## gallium(III) nitride (GaN)
DFT-LDA results
remark: without LO-TO splitting
maximum zone-center phonon frequency (no LO-TO splitting): 719 cm-1
expt.: highest zone-centre phonon = 692 cm⁻¹ (300 K, inelastic x-ray scattering)

## rhombohedral ordered In0.5Ga0.5AlO3 (R3)
MACE-MPA-0 (machine-learned potential) results
remark: without LO-TO splitting
maximum zone-center phonon frequency (no LO-TO splitting): 666 cm-1

## hexagonal indium(III) nitride (InN) (P-6m2)
GGA-PBEsol results
volume per atom: 13.0 A^3/atom
expt.: InN (P63mc): volume = 15.39 Å³/atom (diffraction)

## monoclinic ordered NiPtGe0.5Si1.5 (Pm), +0.8% uniaxial strain along [010]
RPBE results
energy relative to the unstrained structure: 0.336 meV per atom
uniaxial stress (+ tensile, − compressive): 0.837 GPa

## YPO4 (I41/amd), on the lattice of YAsO4
GGA-PBE results
calculated minimum vertical band gap: 5.105 eV
expt.: unstrained YPO4 (I41/amd): band gap = 8.1 eV

## cubic Li5BiO (F-43m)
GW (G₀W₀@PBE) results
calculated bandgap: 0.59 eV

## monoclinic ordered ReS1.5Se0.5 (Cm)
DFT-LDA results
D(E) averaged from about 0.2 eV below to about 0.2 eV above EF: 0.276 states/eV per atom

## PbAl2ZrO6 (R32)
B3LYP results
calculated bandgap: 3.80 eV

## orthorhombic Hf2VCN2 (Imm2), -1.5% biaxial strain in the (010) plane
r2SCAN meta-GGA results
remark: not the ground state; doubtful
D(E) averaged from about 0.2 eV below to about 0.2 eV above EF: 0.478 states/eV per atom
energy relative to the unstrained structure: 9.730 meV per atom
mean in-plane stress (negative in compression): -9.690 GPa

## rhombohedral Ag4InBi (R3)
PET-OMat-S (machine-learned potential) results
heat of formation: 0.02 eV/atom

## trigonal GST-147
rev-vdW-DF2 results
volume per atom: 31.6 A^3/atom

## tungsten telluride (WTe2), two-dimensional crystal, +1% biaxial strain in its plane
GGA-PBE results
electron affinity χ: 3.25 eV